Formula  Symmetry  Case  Method  Remark  Result  measured
Na2MoO4  Fd-3m  -  DFT (PBEsol)  -  hole effective mass (harmonic mean over directions) 6.354 m_0  -
Cd3ZnSeTe3  R3m  at 1 GPa  DFT (LDA)  -  hole effective mass (harmonic mean over directions) 0.158 m_0  -
W3TaS4Se4  P3m1  -  DFT (LDA)  -  calculated band gap 0.00 eV  -
HfTi3Si3Ge  Pm  +1.6% biaxial strain in the (010) plane  PET-OMAD-S (machine-learned potential)  -  cell volume per atom 15.7 Å³/atom  -
TaCu  P4/mmm  -  DFT (PBEsol)  -  calculated band gap 0.00 eV  -
ScNbH2  Pmmm  +2.4% uniaxial strain along [100], other dimensions held  MACE-MPA-0 (machine-learned potential)  without LO-TO splitting  ω_max(Γ) 1336 1/cm  -
GdAlO3  R-3c  -  DFT (PBEsol)  -  net magnetization 1.40 Bohr magnetons per atom  -
SnPt2Se6  -  isolated sheet  DFT (r2SCAN)  -  formation energy -0.45 eV per atom  -
Mg3Zn3S5Te  P3m1  -  HSE06@PBE  -  calculated min. direct gap 1.320 eV  -
YSc4GaN6  P4mm  +2% uniaxial strain along [001]  SevenNet-l3i5+D3(BJ) (machine-learned potential)  -  strain energy per atom 2.191 meV atom⁻¹; axial stress under uniaxial loading (tensile positive) 2.821 GPa  -
Ca2F3Cl  R3m  at 2 GPa  DFT (PBEsol)  doubtful  hole effective mass (harmonic mean over directions) 1.931 m_0  -
Ca2FeReO6  P21/c  -  PBE+U  -  largest on-site spin moment 3.710 μ_B  ordered moment = 4 μB (for Fe, give or take 0.2, in one of two coexisting monoclinic phases, at 2 K, by neutron diffraction, on a powder)
WSeTe  P-6m2  -  HSE06@PBE  -  calculated band gap 1.13 eV  -
NbNO  I41md  at 4 GPa  GW (G0W0@PBEsol)  -  calculated band gap 1.86 eV  NbNO (P21/c): band gap = 2.1 eV (film)
C  Ia-3  -  DFT (PBEsol)  -  polycrystalline shear modulus in the Voigt-Reuss-Hill approximation 533.1 GPa; aggregate Young's modulus Y (VRH) 1114 GPa; relative energy vs. the P63/mmc polymorph 667.9 meV atom⁻¹; Poisson's ratio (Hill) 0.045; Vickers hardness H_V from an empirical formula 80.49 GPa  C (cubic, Fd-3m): Poisson's ratio = 0.0704 (298 K); C (diamond, Fd-3m): shear modulus = 535.7 GPa (isotropic polycrystal average), Young's modulus = 1200 GPa (natural diamond), Knoop hardness = 96 GPa (single crystal, maximum over indenter orientations and crystal faces)
fluorite-type NiSi2  -  -1.5% biaxial strain in the (001) plane  PET-MAD-S 1.6 (machine-learned potential)  -  minimum optical phonon frequency ω_min at the Γ point (imaginary modes negative) 312.2 1/cm  -
ordered AlAs0.5Sb0.5  R3m  +4.5% shear strain between [1-100] and [0001]  PBEsol+D3(BJ)  -  calculated min. direct gap 0.303 eV  -
Ti2WAl5  Pmm2  -  DFT (PBE)  -  N(E) within ~0.2 eV of E_F 0.575 states/eV per atom  -
CuF  P63/mmc  -  DFT (PBE)  doubtful  N(E) within ~0.2 eV of E_F 0.460 states/eV per atom  -
WMo3S3Te5  Cm  +2.4% shear strain between [010] and [001]  optB88-vdW  -  hole effective mass (harmonic mean over directions) 1.956 m_0  -
WS2  -  isolated sheet  SCAN  -  IP 5.93 eV  -
In6Se5S  -  isolated sheet, +2% uniaxial strain along a shortest lattice vector  hybrid DFT (HSE06)  -  IP 6.49 eV  -
ordered Ge0.375Si0.625  Cmm2  -  DFT (r2SCAN)  -  formation energy 0.01 eV per atom  -
ordered Zr0.5Ti0.5O2  I-4m2  -  DFT (PBEsol)  without LO-TO splitting  ω_max(Γ) 656 1/cm  Zr0.5Ti0.5O2 (zirconium titanate, Zr/Ti disordered, Pbcn): highest zone-centre phonon = 790 cm⁻¹ (powder, Raman spectroscopy)
B2 ScRu  Pm-3m  -  DFT (PBE)  -  N(E) within ~0.2 eV of E_F 0.933 states/eV per atom; average Fermi velocity 5.163 10⁵ m/s; orientationally averaged unscreened plasma frequency 7.326 eV; orientationally averaged ρλ figure of merit 6.432 10⁻¹⁶ Ω m²  -
SnGe2SiO8  Pmm2  -  DFT (r2SCAN)  -  theoretical density 6.019 g cm⁻³; average distance from each atom to its closest neighbor 1.846 Å; a-axis length 6.236 Å; cell parameter along the b axis 6.370 Å; c-axis length 5.834 Å  -
RuIr  P4/mmm  -  DFT (r2SCAN)  -  N(E) within ~0.2 eV of E_F 0.882 states/eV per atom; average Fermi velocity 6.984 10⁵ m/s  -
CrMoN2  P63/mmc  -  DFT (r2SCAN)  -  cell volume per atom 9.0 Å³/atom  -
HfSnO4  I41/a  at 8 GPa  DFT (PBEsol)  -  cell volume per atom 10.8 Å³/atom  -
ScLuO3  P3m1  +2.4% biaxial strain in the (0001) plane, other dimensions held  DFT (PBE)  -  strain energy per atom 16.61 meV atom⁻¹; mean in-plane stress (negative in compression) 8.521 GPa  -
GeMoS4  Imma  -  DFT (PBE)  -  N(E) within ~0.4 eV of E_F 0.451 states/eV per atom  -
Co  Fm-3m  -  DFT (PBE)  -  single-crystal elastic constant C12 170.0 GPa; single-crystal elastic constant C44 144.1 GPa; largest on-site spin moment 1.739 μ_B  C12 = 160 GPa (298 K), C44 = 92 GPa (298 K); Co (cubic close-packed (fcc), nanocrystalline, Fm-3m): ordered moment = 1.8 μB (film, 21.6 nm, for Co, 300 K, SQUID magnetometry)